Calculated properties

DFT-HSE06 predicts that C20H8I2Mn2O8S2 (P-1) has a calculated band gap of 2.94 eV.

DFT-r2SCAN gives Mg6SnO8 (Fm-3m) (+1.5% biaxial strain in the (001) plane, other dimensions held) an energy relative to the unstrained cell of 4.133 meV/atom and a mean in-plane stress, positive in tension of 4.566 GPa.

r2SCAN+rVV10 predicts that beta-NiAs2 ((001) plane strained biaxially by +1.5%) has a volume of 16.4 Å³ per atom. In the lab, unstrained NiAs2 (Pnnm) shows a volume of 16.29 Å³/atom (diffraction).

PET-OMat-S (machine-learned potential) predicts that Co2Ag (I4/mmm) has a bulk modulus of 130 GPa.

DFT-HSE06 predicts that CoI3 (C2/m) ([010] axis strained uniaxially by -1.6%) has a calculated smallest direct gap of 1.597 eV.

DFT-r2SCAN gives ordered In0.5Al0.5P0.5As0.5 (P3m1) (ε = +3% along [1-100], all other strain components zero) a hole mass (harmonic mean over directions) of 0.223 m_e, an energy relative to the unstrained cell of 8.112 meV/atom and a uniaxial stress, positive in tension of 3.533 GPa.

PET-OMat-S (machine-learned potential) gives Ir2Pt (P-3m1) a bulk modulus of 298 GPa.

DFT-PBEsol predicts that Ta4Mo3 (I4/mmm) has a density of states within about 0.2 eV of the Fermi level of 0.802 states/eV per atom, a shear modulus (Hill average) of 74.29 GPa, a Young's modulus (Hill average) of 202.1 GPa, an elastic constant C11 of 381.5 GPa, an elastic constant C12 of 171.2 GPa and an elastic constant C13 of 169.6 GPa.

DFT-PBEsol predicts that MoMn3Pd12 (P4/mmm) has a density of states within about 0.4 eV of the Fermi level of 0.849 states/eV per atom, a spin polarisation near the Fermi level of 17.54 % and a largest spin moment on one atom of 3.885 μB.

rSCAN gives Nb2Ti3V4 (P-3m1) a density of states within about 0.2 eV of the Fermi level of 1.239 states/eV per atom.

rVV10 predicts that C6H8N2O3 (C2/c) (at 6 GPa) has a mean electron effective mass of 2.55 electron masses.

HISS predicts that Au6Cd (R-3) (on the lattice of Au6Ga) has a calculated band gap of 0.00 eV.

DFT-r2SCAN predicts that Ba4Mg3Zn (P4/mmm) has a density of states within about 0.2 eV of the Fermi level of 0.812 states/eV per atom.

SevenNet-l3i5 (machine-learned potential) gives CsRb3Cd4O2S4 (P1) (remark: without LO-TO splitting) a highest zone-center phonon frequency of 535 cm⁻¹.

PET-OMat-S+D3(BJ) (machine-learned potential) predicts that TiPdPb (F-43m) has a lowest optical phonon at the zone centre (negative if imaginary) of 172.2 cm⁻¹.

RPA@PBEsol gives MoPt2-type VPt2 (Immm) (remark: doubtful: it includes the strain energy of another functional's geometry) a formation energy of -0.59 eV per atom. Experimentally, VPt2 (Immm) has a formation enthalpy of -111.6 kJ/mol (direct synthesis calorimetry at 1473 K).

r2SCAN+D3(BJ) predicts that CdZn6Se7 (R3m) (+1.5% biaxial strain parallel to (0001), zero out-of-plane strain) has a hole mass (harmonic mean over directions) of 0.435 m_e, an energy relative to the unstrained cell of 4.762 meV/atom and a mean in-plane stress, positive in tension of 2.133 GPa.

DFT-r2SCAN gives YGeTaO6 (P312) ((0001) plane strained biaxially by -2%) a mean electron effective mass of 0.74 electron masses.

MACE-MPA-0 (machine-learned potential) predicts that Li2AgAsSeS3 (Cm) ((100) plane strained biaxially by +1.2%) has a volume of 22.8 Å³ per atom.

revM11 gives MgCdHg4S6 (Cm) ([100] axis strained uniaxially by +1.6%) a calculated band gap of 5.87 eV.

DFT-HSE06 predicts that Ba3Sc2Cr2As2O5 (I4/mmm) ((100) plane strained biaxially by -3%) has a largest spin moment on one atom of 3.584 μB.

HISS gives Nb3W6Ta2Mo (Immm) a density of states within about 0.4 eV of the Fermi level of 0.544 states/eV per atom.

PBEsol+U gives an isolated sheet of CrOCl (uniaxial ΔL/L0 = +0.5% along the in-plane direction orthogonal to a shortest lattice vector) a net magnetic moment of 1.00 μB per atom.

SevenNet-0 (machine-learned potential) predicts that Zr5Mn4Ru (P4/mmm) has a bulk modulus of 168 GPa.